Calculated properties

NaLiY2Se4 (C2/m) / MACE-MPA-0 (machine-learned potential) / volume: 25 Å³ per atom
Li$_4$Zn$_4$As$_3$P (P$\bar{4}$3m) / r2SCAN / volume: 17 Å³ per atom
HfZr2Ni3Sn3 (Imm2) / PBEsol / volume: 19 Å³ per atom
In$_4$AsP$_2$N (P$\bar{4}$2m) / PET-MAD-S 1.6 (machine-learned potential) / volume: 23 Å³ per atom
bismuth selenide (Pnma) / PET-OMat-S (machine-learned potential) / volume: 30 Å³ per atom [experiment: volume 28.11 Å³/atom (diffraction)]
SnGe$_3$S$_2$Se$_2$ (Pm) / rVV10 / volume: 25 Å³ per atom
TiCoSi (P-62m) / CHGNet 0.3.0 (machine-learned potential) / volume: 13 Å³ per atom
VTiSi$_4$ (C2/m) / PBEsol / volume: 13 Å³ per atom
Ga$_3$AsSb$_2$ (P3m1) / PET-OMat-S (machine-learned potential) / volume: 28 Å³ per atom
Na$_2$HF (P4/mmm) / SevenNet-l3i5+D3(BJ) (machine-learned potential) / volume: 13 Å³ per atom
Hf$_3$ZrMn$_8$ (P3m1) / PBEsol / volume: 14 Å³ per atom
BiSbSe$_2$Te (P2/m) / PBE+D3(BJ) / volume: 29 Å³ per atom
Sc$_2$Pb$_4$NbBiO$_{12}$ (Pmm2) / SevenNet-0 (machine-learned potential) / volume: 15 Å³ per atom
rock-salt scandium monoselenide (Fm$\bar{3}$m) / PBEsol / volume: 20 Å³ per atom [experiment: volume 20.09 Å³/atom (diffraction)]
FeCo$_2$Ni (P4/mmm) / MEAM (force field) / volume: 11 Å³ per atom
Fe$_5$Co$_2$ (C2/m) / PET-OMat-S (machine-learned potential) / volume: 11 Å³ per atom